First-principles data

Compound; Space group; expt.; Method; Volume per atom [A^3/atom]
AgRh(CO3)2; P-31c; -; r2SCAN+D4; 10.8
orthorhombic SnYbGe; Cmcm, orthorhombic; -; r2SCAN; 23.9
tetragonal BiAcTe; P4/nmm, tetragonal; -; r2SCAN; 35.8
rhombohedral TlAs; R-3m, rhombohedral; -; r2SCAN; 26.8
orthorhombic Zn2MgY2; Cmmm, orthorhombic; -; PBE; 23.4
trigonal InLaO2; P-3m1, trigonal; -; r2SCAN; 24.2
tetragonal InRuY2; P4/mmm, tetragonal; -; PBE; 23.5
tetragonal TiZrPb2O6; P4mm, tetragonal; -; HSE06; 13.8
orthorhombic Bi2CsClF6; Amm2, orthorhombic; -; r2SCAN+rVV10; 18.2
trigonal Ag3Ti4O; P-3m1, trigonal; -; r2SCAN; 15.4
LiCaYN2; P3m1; -; r2SCAN+rVV10; 14.0
Li2HgGeTe4; I-4; -; r2SCAN+rVV10; 31.0
SnWO4; I41/a; SnWO4 (Pnna): volume = 13.65 Å³/atom (diffraction); r2SCAN; 14.4
rhombohedral Ti2Cr3CN4; R-3m, rhombohedral; -; r2SCAN; 9.3
orthorhombic Re4LaGe2; Cmmm, orthorhombic; -; r2SCAN; 18.2
RbIBr2; P21/m; -; r2SCAN+rVV10; 37.9